With MACE-MPA-0 (machine-learned potential), we obtain for SrCa3Pt4Ga2 in C2 a heat of formation of -0.93 eV atom⁻¹. Calculations on Ti2Au3Ag in P4mm with PBEsol+DMFT yield a largest local d moment surviving at long times in the paramagnet of 0.443 μB, a maximum short-time (τ = 0) d-shell moment of 1.704 μB and a quasiparticle mass enhancement 1/Z of 1.484. With PET-MAD-S 1.6 (machine-learned potential), we obtain for Zr2AgAuZn2 in P-6m2 (at 7.5 GPa) a lowest zone-centre optic mode frequency (negative when imaginary) of 80.86 cm⁻¹. With DFT-PBEsol, we obtain for CaTe (calcium telluride) in P63/mmc (1.5 GPa, relaxed from the NiAs prototype) a lowest zone-centre optic mode frequency (negative when imaginary) of 89.39 cm⁻¹, a mean high-frequency relative permittivity of 6.970, a n_∞ (orientational average) of 2.640 and a birefringence (n_e − n_o) of -0.003. With DFT-r2SCAN, we obtain for Pd8Ga in I4/mmm a density of states within about 0.2 eV of the Fermi energy of 1.062 states/eV per atom. Calculations on Nb2Ru2CN in Pm with DFT-PBEsol yield a lowest zone-centre optic mode frequency (negative when imaginary) of 114.3 cm⁻¹, a dimensionless electron–phonon coupling λ_el-ph of 0.709 and a mean free path of electrons at room temperature of 2.042 nm. Calculations on ordered Hf0.5Ti0.5Zn in P4/mmm with PBEsol+SOC (remark: doubtful: it includes the strain energy of another functional's geometry) yield a ΔE_mix vs. P4/mmm TiZn and P4/mmm HfZn of 23.21 meV per atom. Calculations on Na2LiO3 in Cm with HISS yield a calculated bandgap energy of 4.64 eV. Calculations on AlAsO4 (aluminum arsenate) in Cmcm (with the lattice vectors of AlPO4) with DFT-PBEsol yield a calculated bandgap energy of 3.07 eV. With DFT-HSE06, we obtain for Cs2PdTe2 in Immm a calculated smallest valence-to-conduction band gap at the same k-point of 2.088 eV. With DFT-PBEsol, we obtain for ZnSiO3 (zinc metasilicate) in Amm2 a static dielectric constant ε_0 of 6.2. Calculations on LaNi3Cu2 in P6/mmm (-2.4% biaxial strain in the (0001) plane) with r²SCAN+SOC yield a cell volume per atom of 14.0 A^3/atom. Calculations on Ca2In2S5 in P-3m1 (ε_biax = +1.6% in the (0001) plane, all other strains zero) with HSE06+D3 yield a lowest zone-centre optic mode frequency (negative when imaginary) of 26.37 cm⁻¹. Calculations on CdZn2In2O6 in R3m ((11-20) biaxial strain, ε = -1.5%) with DSH yield a calculated bandgap energy of 2.97 eV. With DFT-PBEsol, we obtain for MgHfF6 in C2/m (remark: doubtful: two programs disagree under PBEsol) a heat of formation of -3.71 eV atom⁻¹. With HSE06+BSE, we obtain for NaGaO2 (sodium gallate) in R3m a n(589 nm) with excitonic effects of 1.963. Calculations on In2Al2N3As in Pm with DFT-r2SCAN yield a cell volume per atom of 15.4 A^3/atom. Calculations on Na3HF2 in P-3m1 with DFT-HSE06 yield a heat of formation of -1.95 eV atom⁻¹. Calculations on Mg3CdPd6Si2 in R3m with DFT-PBEsol yield a K_0 of 137 GPa. With r²SCAN+SOC, we obtain for La2NiSi in R3m a density of states within about 0.2 eV of the Fermi energy of 0.697 states/eV per atom and an average electron speed at the Fermi level of 2.814 10⁵ m/s. With vdW-DF2, we obtain for MgLaPt2Zn2 in P-3m1 a cell volume per atom of 21.3 A^3/atom. Calculations on AuCu3-type YTl3 with optB88-vdW yield a cell volume per atom of 27.3 A^3/atom. In experiments on it, the volume is 25.63 Å³/atom (diffraction). With vdW-DF-cx, we obtain for Mg3Ir2RhSn3 in P-62m a density of states within about 0.2 eV of the Fermi energy of 0.482 states/eV per atom. With mBEEF, we obtain for HfPd5 in Cmmm a heat of formation of -0.68 eV atom⁻¹. Calculations on SrNa2SiS3Se in Cm with PET-MAD-S 1.6 (machine-learned potential) yield a K_0 of 29 GPa. Calculations on CaSn2 in P-3m1 with DFT-HSE06 yield a heat of formation of -0.43 eV atom⁻¹. With PET-OMat-S (machine-learned potential), we obtain for K2BeGeTe4 in I-4 a Hill-averaged shear modulus G_H of 5.88 GPa, a Young's modulus (Voigt–Reuss–Hill average) of 16.05 GPa, a C11 of 44.35 GPa, a C12 of 15.84 GPa, a C13 of 14.19 GPa and a C33 of 19.38 GPa. Calculations on MoRh2Al in P4/mmm with PET-MAD-S 1.6 (machine-learned potential) yield a heat of formation of -0.60 eV atom⁻¹. With LAK, we obtain for Nb4N5 in I4/m ((001) biaxial strain, ε = -0.8%) a density of states within about 0.2 eV of the Fermi energy of 0.189 states/eV per atom. Calculations on HfMoS2Te2 in P-3m1 with DFT-HSE06 yield a total magnetic moment per atom of 0.37 μB per atom. Calculations on BaZnO2 in Cmcm with DFT-HSE06 yield a cell volume per atom of 15.6 A^3/atom. When BaZnO2 (P3121) is measured, the volume is 17.00 Å³/atom (diffraction). Calculations on RbCd2BO3Br2 in R32 with DFT-PBEsol (remark: without LO-TO splitting) yield a highest Γ-point phonon frequency of 1226 cm⁻¹.